At the r²SCAN level, V$_2$O$_3$ (P2/c) shows an atomic volume of 10.1 Å^3/atom. Experimentally, V2O3 (R-3c) has a volume of 9.88 Å³/atom (diffraction). At the r²SCAN level, TiB4 (P6/mmm) shows an atomic volume of 7.8 Å^3/atom. At the r2SCAN+U level, La$_7$Cu$_{16}$AuO$_{32}$ (P1) shows an atomic volume of 11.9 Å^3/atom. According to r²SCAN, Sc$_3$Ni$_7$B$_2$ (R$\bar{3}$m) has an atomic volume of 11.9 Å^3/atom. At the r²SCAN level, Rb$_3$Pd$_9$Ge$_4$Si$_2$ (Cm) shows an atomic volume of 19.1 Å^3/atom. At the r²SCAN level, iron pyrite (FeS$_2$) shows an atomic volume of 13.2 Å^3/atom. As measured, it has a volume of 13.24 Å³/atom (diffraction). According to GGA-PBEsol, ordered Ba$_{1.5}$Sr$_{0.5}$Si (P2$_1$/m) has an atomic volume of 35.3 Å^3/atom. According to r²SCAN, Sc$_5$Ti$_4$N$_7$ (C2/m) has an atomic volume of 11.9 Å^3/atom.